S in P3221 was studied in r2SCAN+D4, where its mean atomic volume equals 24.1 Å³ per atom. When S (Fddd) is measured, the volume is 25.52 Å³/atom (diffraction).

TiGaAl in I41md (under uniaxial strain of +2% in the [001] direction) was studied in PET-OMAD-S (machine-learned potential), where its mean atomic volume equals 15.4 Å³ per atom.

Within revPBE, TiNiGeSi in Pmn21 is found to have a mean atomic volume of 14.3 Å³ per atom.

α-quartz SiO2 was studied in PET-OMat-S (machine-learned potential), where its mean atomic volume equals 13.3 Å³ per atom. When SiO2 (P3121) is measured, the volume is 12.58 Å³/atom (diffraction).

Within GFN1-xTB (tight binding), wurtzite SiGe in P63mc is found to have a mean atomic volume of 23.2 Å³ per atom.

Within DFT (PBEsol), ReGe2 in I4/mmm is found to have a mean atomic volume of 14.7 Å³ per atom.

HfTiO4 in Pc was studied in PET-OMat-S (machine-learned potential), where its mean atomic volume equals 11.0 Å³ per atom.

Al2PAs in Pmn21 was studied in PET-OMAD-S (machine-learned potential), where its mean atomic volume equals 21.6 Å³ per atom.

GaAlBi2 in P-4m2 was studied in DFT (PBE), where its mean atomic volume equals 33.5 Å³ per atom.

Within PET-OMAD-S (machine-learned potential), PbSn in P4/mmm is found to have a mean atomic volume of 30.2 Å³ per atom.

Within DFT (r2SCAN), Al2SiO5 in Cmcm is found to have a mean atomic volume of 9.2 Å³ per atom. Experimentally, Al2SiO5 (P-1) has a volume of 9.19 Å³/atom (diffraction).

β-Si3N4 (+1% equibiaxial strain in (10-10)) was studied in DFT (PBEsol), where its mean atomic volume equals 10.6 Å³ per atom. Experimentally, unstrained Si3N4 (P63/m) has a volume of 10.40 Å³/atom (295 K, diffraction).

W2CuAl5 in P4/mmm (under uniaxial strain of -0.8% in the [100] direction) was studied in DFT (PBEsol), where its mean atomic volume equals 14.4 Å³ per atom.

Within DFT (LDA), Ge2Bi2Te5 in R3m (+0.75% equibiaxial strain in (0001)) is found to have a mean atomic volume of 30.5 Å³ per atom.

Within GFN1-xTB (tight binding), NbTi3O8 in P2/m (-1% biaxial strain in the (010) plane) is found to have a mean atomic volume of 9.4 Å³ per atom.

LiGaSe2 in Ibam was studied in DFT (PBE), where its mean atomic volume equals 26.3 Å³ per atom. In experiments on LiGaSe2 (Pna21), the volume is 22.98 Å³/atom (diffraction).

4H-SiC (at p = 6 GPa) was studied in RPBE, where its mean atomic volume equals 10.4 Å³ per atom. Measurements on SiC (24-layer polytype, R3m) at ambient pressure find a volume of 10.37 Å³/atom (diffraction).

FeNi2As2O8 in Cmce was studied in PBE+U, where its mean atomic volume equals 11.2 Å³ per atom.

Cu2CdSnO4 in P312 was studied in DFT (PBEsol), where its mean atomic volume equals 13.8 Å³ per atom.

Within DFT (PBEsol), Pb2CdS2Se in P3m1 is found to have a mean atomic volume of 24.5 Å³ per atom.

Within CHGNet 0.3.0 (machine-learned potential), Cs2CdSeSO6 in R3m (at p = 4.5 GPa) is found to have a mean atomic volume of 16.9 Å³ per atom.

CePd2Ga2 in P4/nmm was studied in PET-OMat-S (machine-learned potential), where its mean atomic volume equals 19.4 Å³ per atom.

Ti3Ir3GeSi2 in P-62m was studied in DFT (LDA), where its mean atomic volume equals 14.3 Å³ per atom.

MoSTe in R3m (at p = 1 GPa) was studied in DFT (LDA), where its mean atomic volume equals 19.8 Å³ per atom.

Within optB88-vdW, SnCl4 in P2/c is found to have a mean atomic volume of 27.0 Å³ per atom.

NaCl-type InSb was studied in DFT (PBE), where its mean atomic volume equals 29.0 Å³ per atom. As measured, InSb (F-43m) has a volume of 33.98 Å³/atom (diffraction).

Within DFT (PBEsol), Bi2RuFeO6 in R3 (under uniaxial strain of +1.6% in the [0001] direction) (remark: doubtful) is found to have a mean atomic volume of 12.2 Å³ per atom.

Within PET-MAD-S 1.6 (machine-learned potential), SrCaCd4Bi4 in P2/m is found to have a mean atomic volume of 31.9 Å³ per atom.

Within DFT (PBE), Na2LiCo3O6 in C2/m (-1.5% equibiaxial strain in (001)) is found to have a mean atomic volume of 9.1 Å³ per atom.

SrSi2 in R-3m was studied in DFT (r2SCAN), where its mean atomic volume equals 25.0 Å³ per atom. In experiments on SrSi2 (P4132), the volume is 23.26 Å³/atom (diffraction).

wurtzite CdTe (at p = 0.5 GPa) was studied in Stillinger-Weber (force field), where its mean atomic volume equals 33.8 Å³ per atom. Experimentally, CdTe (F-43m) at ambient pressure has a volume of 34.01 Å³/atom (diffraction).

Within MACE-MPA-0 (machine-learned potential), Ni4Ag3In3 in P2/m (+1.5% equibiaxial strain in (100)) is found to have a mean atomic volume of 17.8 Å³ per atom.